Calculated properties

With r2SCAN, we obtain for Al4P3As in Amm2 a calculated smallest direct gap of 1.794 eV.
With HSE06@PBE, we obtain for RbAlO2 (rubidium aluminate) in Fd-3m (+1.6% equibiaxial strain in (111)) a calculated smallest direct gap of 4.895 eV.
Calculations on Mg3CdZn2Te6 in P3m1 with HSE06@PBE yield a calculated smallest direct gap of 1.959 eV.
Calculations on orthorhombic zinc silicon nitride (+2.4% equibiaxial strain in (010)) with LDA yield a calculated smallest direct gap of 3.358 eV.
Calculations on Sn3S5Se in P3m1 (1.5 GPa) with GW (G0W0 from PBE) yield a calculated smallest direct gap of 1.850 eV.
Calculations on RbAlH4 in I-4m2 with HSE06@PBE yield a calculated smallest direct gap of 5.405 eV.
With PBEsol, we obtain for LiInSe2 in P-4m2 a calculated smallest direct gap of 1.180 eV. In the lab, LiInSe2 (Pna21) shows a band gap of 2.85 eV.
Calculations on cubic PbHfO3 in Pm-3m (started as Pmmm) with HSE06@PBE yield a calculated smallest direct gap of 3.520 eV. As measured, PbHfO3 (perovskite, Pbam) has a band gap of 3.4 eV (optical measurement).
Calculations on ZrHf2O6 in C222 with HSE06@PBE yield a calculated smallest direct gap of 6.154 eV.
Calculations on ZnGeN2 in R-3m with r2SCAN yield a calculated smallest direct gap of 1.526 eV. Experimentally, ZnGeN2 (Pna21) has a band gap of 3.2 eV (powder, diffuse reflectance at room temperature).
Calculations on BaBe3O4 in P-62c with PBEsol yield a calculated smallest direct gap of 4.244 eV.
With PBE, we obtain for Cd4SnSiO8 in I-4 (+1.5% uniaxial strain along [001], other dimensions held) a calculated smallest direct gap of 0.877 eV.
Calculations on ordered Cd0.25Zn0.75S in P3m1 ((0001) plane strained biaxially by +2%, remaining dimensions unchanged) with HSE06 yield a calculated smallest direct gap of 2.756 eV. When Cd0.25Zn0.75S (alloy, P63mc) is measured, the band gap is 3.2 eV (film, optical absorption).
With SCAN, we obtain for ZnMnO3 in I4/mcm a calculated smallest direct gap of 1.373 eV.
With GW (G0W0 from PBE), we obtain for Ca2AuN in Fm-3m (10 GPa) a calculated smallest direct gap of 0.903 eV.
Calculations on Lu2LaAlO6 in I4/m with PBE+rVV10L yield a calculated smallest direct gap of 2.317 eV.
Calculations on Zn2SiGeN4 in Pc with LDA yield a calculated smallest direct gap of 2.818 eV.
Calculations on a free-standing 2D crystal of Ga4N3Cl3 with HSE06@PBE yield a calculated smallest direct gap of 3.926 eV.
Calculations on ordered SnS1.75Se0.25 in R3m with PBE0@PBE yield a calculated smallest direct gap of 2.429 eV.
Calculations on GeSi2N4 in Pm (-1% equibiaxial strain in (001)) with HSE06@PBE yield a calculated smallest direct gap of 5.029 eV.
Calculations on Sn2Ge3S2Te3 in Cm (-0.8% strain applied along the [010] axis) with r2SCAN yield a calculated smallest direct gap of 0.699 eV.
Calculations on ZnTe in F-43m (-1% biaxial strain in the (110) plane) with PBE yield a calculated smallest direct gap of 1.087 eV. When unstrained ZnTe (F-43m) is measured, the band gap is 2.39 eV (2 K).
Calculations on InGaAlSb3 in P3m1 with HSEsol yield a calculated smallest direct gap of 0.513 eV.
With PBEsol, we obtain for PbTiO4 in Cmmm a calculated smallest direct gap of 0.838 eV.